Simulation summary

Ba₂Lu₂O₅ (space group P4/mmm), (001) biaxial strain, ε = +3% / HSE / calculated E_g^dir: 3.433 eV
bct Si (space group I4/mmm), +1.5% strain along the [001] axis, no transverse cell relaxation / GLLB-SC / calculated E_g^dir: 0.550 eV [measured: unstrained Si (phase not stated): smallest direct gap = 3.4 eV (4.2 K, at Γ point)]
BiInO₂S (space group P4mm), cell parameters taken from BiGaO₂S / GGA-PBEsol / calculated E_g^dir: 3.035 eV
Rb₃Bi₃Te₂SSe₃ (space group Cm) / HSE / calculated E_g^dir: 1.699 eV
zinc-blende CdTe (space group F-43m), +1.5% uniaxial strain along [110] / HSE / calculated E_g^dir: 1.462 eV [measured: unstrained CdTe (sphalerite, F-43m): band gap = 1.5 eV (at Γ)]
Be2ZnSe2Te (space group I-4m2) / HSE / calculated E_g^dir: 3.123 eV / direction-averaged hole mass m_h (harmonic mean): 0.319 m_e
MgGa2Se4 (space group P-42m), on the lattice of MgAl2Se4 / HSE / calculated E_g^dir: 2.303 eV [measured: unstrained MgGa2Se4 (defect chalcopyrite-like, tetragonal, I-4): band gap = 2.96 eV (powder, 300 K, UV-Vis-NIR diffuse reflectance)]
AlTe (space group R-3m) / PBE0 / calculated E_g^dir: 2.894 eV
ordered Al₀.₂₅In₀.₇₅P₀.₅As₀.₂₅Sb₀.₂₅ (space group P1), +2% [010] uniaxial strain / LDA / calculated E_g^dir: 0.254 eV
CdAlPSe (space group R3m), cell parameters taken from ZnAlPSe / HSE / calculated E_g^dir: 2.987 eV
wurtzite BeO (space group P63mc), +5.4% shear strain between [11-20] and [0001] / HSE / calculated E_g^dir: 9.373 eV [measured: unstrained BeO (wurtzite, P63mc): band gap = 10.6 eV]
Zr₃S₂Se₄ (space group P-3m1) / HSE / calculated E_g^dir: 1.551 eV
RbLaIn2Cl6 (space group R3) / r²SCANh / calculated E_g^dir: 4.641 eV
NaAlAsH (space group P6₃mc) / GW (G₀W₀@r²SCAN) / calculated E_g^dir: 3.917 eV
RbLiZrF₆ (space group P312), cell parameters taken from CsLiZrF₆ / HSE / calculated E_g^dir: 9.219 eV
ordered Ge₀.₁₂₅Si₀.₈₇₅ (space group Pmm2) / WC / calculated E_g^dir: 0.639 eV